formula  symmetry  case  functional  remark  optical dielectric constant  lab value
NaCl-type NaBr  -  -  revPBE  -  2.70  electronic permittivity 2.62 (NaCl type)
wurtzite ZnO  P6_3mc  structure from r2SCAN relaxation  r2SCAN with independent particles and r2SCAN's gap  -  4.37  electronic permittivity 3.7 (optical frequencies)
LiBaF3  Pm-3m  -  PBE+D3  -  2.62  -
galena (PbS)  -  -  HSE06+D3  -  14.3  electronic permittivity 17.2 (cubic)
KI  Fm-3m  -  HSE06  -  2.67  electronic permittivity 2.7 (table mostly at 300 K)
melilite-type Ca2MgSi2O7  -  -  HSE06+D3  -  2.67  -
ZnMoO4  P-1  -  BLYP  -  3.53  -
chalcopyrite ZnSnP2  I-42d  -  HSE06  -  9.60  electronic permittivity 8.08 (chalcopyrite, 300 K)
monoclinic La2Ti2O7  -  -  BLYP  -  5.26  -
MgTe2O5  Pbcn  -  PBEsol  -  4.71  -
B2 TlBr  -  geometry optimized at the r²SCAN-D4 level  r²SCAN  -  5.47  electronic permittivity 5.64 (low temperature)
K2CrO4  Pnma  -  r2SCAN+D3  -  2.74  -
monoclinic Ga2O3  -  -  BLYP  -  4.23  electronic permittivity 3.7 (square of refractive index)
trirutile NiTa2O6  -  geometry optimized at the r²SCAN-D4 level  HSE06  on the structure from r²SCAN+D4  4.83  -
alpha-NbO2  -  -  r²SCAN  -  9.73  electronic permittivity 7.2 (low-temperature phase (distorted rutile), in the basal plane, 298 K, IR reflectance oscillator fit)
NaBrO3  P2_13  geometry optimized at the r²SCAN-D4 level  r²SCAN  -  2.70  -
CuSO4  Pnma  -  PBE  -  7.08  -
γ-CuCl  -  -  HSE06+D3  -  3.78  electronic permittivity 3.57 (square of refractive index)
Bi2ZnB2O7  Pba2  -  revPBE+D3  -  4.62  -
kyawthuite (BiSbO4)  -  -  PBE  -  5.54  -
YAlO3 perovskite  -  -  HSEsol  -  3.73  electronic permittivity 3.7 (orthorhombic distorted perovskite (Pbnm), single crystal, along c, 300 K, spectroscopic ellipsometry)
rhombohedral B4C  -  -  r²SCAN  -  7.82  -
chalcopyrite CdSiAs2  -  structure from r2SCAN relaxation  r2SCAN with independent particles and G0W0's gap  -  10.6  electronic permittivity 11.6 (in the basal plane)
ilmenite NiTiO3  R-3  -  B3LYP  -  5.27  -
rocksalt NaF  -  -  r2SCAN+D3  -  1.82  electronic permittivity 1.7 (table mostly at 300 K)
BaY2ZnO5  Pnma  -  B3LYP  -  3.93  -
C  Fd-3m  on the r2SCAN structure  r2SCAN with independent particles and G0W0's gap  -  5.11  electronic permittivity 5.7
Ba2GdNbO6  I4/m  on the r2SCAN structure  HSE06  on the structure from r²SCAN  4.27  -
AlSb  F-43m  on the r2SCAN+rVV10 structure  r²SCAN  -  10.2  electronic permittivity 9.88 (cubic)
Ba2TiGe2O8  Cmm2  -  BLYP  -  3.38  -
rutile ZnF2  -  after r2SCAN+rVV10 structural relaxation  r²SCAN  -  2.42  -
GdFeO3  Pnma  structure optimized with r2SCAN+U  HSE06  on the structure from r²SCAN+U  5.10  -